LiPt7 (space group Fm-3m), neutral Pt vacancy, Pt-rich by GGA-PBEsol -> formation energy 1.31 eV
Cu2CdSiSe4 (space group Pmn21), (010) surface by HSE06, as a correction to r2SCAN+rVV10 -> ionisation potential at the HSE06 level 5.55 eV, HSE06 electron affinity of the most stable surface 3.94 eV
triclinic Ca3 La2 O12 Sb2 Sr1 (space group P1, #1) by DD-r2SCANH with spin-orbit coupling -> energy by which the lowest direct gap exceeds the band gap with the DD-r2SCANH functional 0.24 eV
monoclinic Br16 Cl8 Mo7 V1 (space group Cm, #8) by r2SCAN+U+rVV10 -> calculated band-gap energy 1.27 eV
rhombohedral K2Sn2O3 (space group R-3m) by r²SCAN -> ρ_calc 4.05 g/cc, E_compound − E_competing phases 5 meV/atom, E_coh per atom 3.98 eV per atom; vs measured: density = 3.98 g/cm³ (rhombohedral)
FeIr5 (space group Cmmm) by r²SCAN -> maximum local magnetic moment 3.19 μB, magnetisation μ_0M 0.00 T, absolute spin polarisation at the Fermi level 0.00 %, energy of the lowest non-ferromagnetic order relative to the ferromagnetic state -102 meV per magnetic atom
tetragonal hafnium germanate (space group I41/a, #88), Cr_Ge defect by the study of a defect (r2SCAN, against HSE06's band edges) -> defect formation energy at mid-gap under the most favorable growth conditions 0.56 eV
orthorhombic barium disilicide by r²SCAN -> formation energy per atom -0.46 eV per atom; vs measured: formation enthalpy = -140 kJ/mol, or -0.484 eV/atom (powder, Knudsen effusion vapour pressures)
rhombohedral C3 Ti2 W2 (10-17) surface (space group R-3m, #166), slab: large by RPBE -> hydrogen adsorption energy calculated with the RPBE functional -0.55 eV, energy of adsorption of OH (GGA-RPBE) -0.47 eV, RPBE adsorption energy difference ΔE_H − ΔE_OH -0.08 eV
rhombohedral Au3 Bi2 Na3 (space group R-3m, #166) by r2SCAN+rVV10, harmonic -> lowest Γ-point optical phonon frequency (r2SCAN, negative if imaginary) 31 cm-1, r2SCAN frequency of the highest-lying Γ phonon before the LO-TO correction 182 cm-1, lowest r2SCAN phonon frequency at zone-boundary points q = G/2 (negative if imaginary) -13 cm-1, max. imag. phonon freq. (r2SCAN, listed as negative, 0 if none) -13 cm-1, r²SCAN maximum phonon frequency ω_max 183 cm-1
orthorhombic Hf1 Nb1 Ni6 (space group Pmm2, #25) by r²SCAN -> ρ_calc 10.48 g/cc, E_compound − E_competing phases 36 meV/atom, E_coh per atom 5.44 eV per atom, D(E_F) 0.60 per eV per atom
monoclinic Cd1 Te3 Zn2 (space group Cc, #9) by G0W0 with spin-orbit coupling -> calculated band-gap energy 1.96 eV
cubic Cd1 Ni1 (space group Fd-3m, #227), Vac_Ni× defect by r²SCAN -> net magnetic moment of the vacancy supercell relative to the pristine supercell -2.18 μB
LuBiO2 (space group R-3m) by r²SCAN -> atomic volume 17.5 A^3/atom
CuSn12Si16P3 (space group P1) by HSE -> calculated band-gap energy 0.30 eV
Zr4RhGa (space group I422) by r²SCAN -> atomic volume 19.9 A^3/atom
orthorhombic Cu2 S4 Sn1 Tl2 (space group Ibam, #72) by r²SCAN -> formation energy per atom -0.41 eV per atom
tetragonal Bi8 Gd4 Ni3 (space group P-4m2, #115) by r²SCAN -> ρ_calc 10.62 g/cc, E_coh per atom 3.76 eV per atom, D(E_F) 0.50 per eV per atom
Ca(OH)2 (space group P21/c), (100) surface by r²SCAN -> surface formation energy 0.47 J m⁻²; vs measured: Ca(OH)2 (P-3m1): mean surface energy = 1.18 J/m² (296 K, total surface energy, heat of solution)
Ti3WMo2B4 (space group Amm2), (031) surface by r²SCAN -> surface formation energy 3.26 J m⁻²
orthorhombic ZnSiN2 (space group Pna21), no spin by r²SCAN -> ρ_calc 4.91 g/cc, E_coh per atom 4.90 eV per atom
ScPtP (space group P-6m2), (10-12) surface by r²SCAN -> surface formation energy 1.33 J m⁻²
tetragonal Bi1 Ca2 F2 (space group I4/mmm, #139) by r²SCAN -> shear modulus μ 27 GPa, Young's modulus 69 GPa
Ga2GeO5 (space group Pnma) by r²SCAN -> compression modulus 146 GPa
C15 Laves phase CeIr2 (331) surface by GGA-PBEsol -> surface formation energy 2.07 J m⁻²
orthorhombic germanium monoxide (space group P212121, #19) by HSE -> atomic volume 15.8 A^3/atom
tetragonal La1 Rh1 Si3 (space group I4mm, #107) by r²SCAN -> shear modulus μ 66 GPa, Young's modulus 168 GPa
La2Ir3Al (space group R-3m) by r²SCAN -> atomic volume 19.2 A^3/atom
zinc telluride by r2SCAN+rVV10 -> ρ_calc 5.67 g/cc, E_coh per atom 2.61 eV per atom; vs measured: density = 5.67 g/cm³ (cubic, single crystal), cohesive energy = 2.25 eV per atom (298 K)
SmBiS3 (space group P21/m) by r2SCAN+rVV10 (remark: 4f moments left out) -> magnetization M 0.00 μB per atom
orthorhombic Ag1 In1 Se3 Zn1 (130) surface (space group C2221, #20) by r2SCAN+rVV10 -> ionization potential (IP) 5.83 eV
tetragonal Ge1 In4 La3 (211) surface (space group I4/mcm, #140) by r2SCAN+rVV10 -> surface formation energy 1.05 J m⁻²